## MgS [P63mc]
PBEsol results
average volume per atom: 23 Å3/atom
expt.: MgS (Fm-3m): volume = 17.61 Å³/atom (diffraction)

## HfO2 [Pca21], +1% uniaxial strain along [100]
PET-MAD-S 1.6 (machine-learned potential) results
average volume per atom: 11 Å3/atom
expt.: unstrained HfO2 (P21/c): volume = 11.53 Å³/atom (diffraction)

## PdFe3 [Cmmm], at 3 GPa
MEAM (force field) results
average volume per atom: 12 Å3/atom
expt.: PdFe3 (Pm-3m) at ambient pressure: volume = 13.91 Å³/atom (diffraction)

## MgSnO2 [Imma], +0.5% uniaxial strain along [010]
PBE+D3(BJ) results
average volume per atom: 16 Å3/atom

## α-NaS, under uniaxial strain of -3% in the [1-100] direction
PET-MAD-S 1.6 (machine-learned potential) results
average volume per atom: 22 Å3/atom
expt.: unstrained NaS (R-3m): volume = 26.23 Å³/atom (diffraction)

## GaSc2YN4 [I-4m2]
PBEsol results
average volume per atom: 12 Å3/atom

## SnSi2 [Fm-3m]
r2SCAN results
average volume per atom: 23 Å3/atom

## TiGa3O6 [R3]
PBE results
average volume per atom: 10 Å3/atom

## MgCdZn2O4 [Pm], -1% uniaxial strain along [001]
MACE-MPA-0 (machine-learned potential) results
average volume per atom: 13 Å3/atom

## ordered Zr0.25Ti0.75N [Pm-3m], under uniaxial strain of -1% in the [001] direction
GFN1-xTB (tight binding) results
average volume per atom: 9 Å3/atom

## Nb2CN [P-3m1], P-3m1 configuration, 25% heteroatomic pairs
PET-OMat-S (machine-learned potential) results
average volume per atom: 11 Å3/atom

## Pt3Ni4Ge3Si [P3m1]
PBEsol results
average volume per atom: 14 Å3/atom